{"formula": "Sr2HfZrO6", "sg": "Amm2, orthorhombic", "xc": "PBE", "remark": "doubtful", "hole mass (harmonic mean over directions) [m_e]": 1.478}
{"formula": "CrTaS4", "sg": "Cmmm", "case": "+1.5% uniaxial strain along [010]", "xc": "PBE", "net moment [μB/atom]": 0.45}
{"formula": "lithium cesium chromate (CsLiCrO4)", "sg": "F-43m, cubic", "xc": "AM05", "remark": "without LO-TO splitting", "top optical phonon [cm-1]": 950}
{"formula": "LaPdRuSn2", "sg": "I-4m2", "xc": "PBEsol", "density of states within about 0.2 eV of the Fermi level [states/eV per atom]": 0.641}
{"formula": "AlB4N5", "sg": "Fmm2", "xc": "LDA", "mean electron mass [m_e]": 0.76}
{"formula": "β-stannous sulfide", "sg": "Cmcm, orthorhombic", "case": "uniaxial ε_[001] = +1.6%, ε_⊥ = 0", "xc": "rev-vdW-DF2", "mean distance to the nearest neighbour [Å]": 2.599, "shortest distance from S to its first shell of neighbours [Å]": 2.599, "longest distance from S to its first shell of neighbours [Å]": 2.929}
{"formula": "barium disulfide (BaS2)", "sg": "C2/c, monoclinic", "case": "+6.75% shear deformation between [100] and [010]", "xc": "PBE", "remark": "doubtful", "mean electron mass [m_e]": 0.47}
{"formula": "GaAs", "sg": "F-43m", "case": "on the lattice of GaP", "xc": "LDA", "remark": "without LO-TO splitting", "top optical phonon [cm-1]": 314, "lab value": "unstrained GaAs (F-43m): highest zone-centre phonon 268.2 cm⁻¹ (far-infrared ellipsometry)"}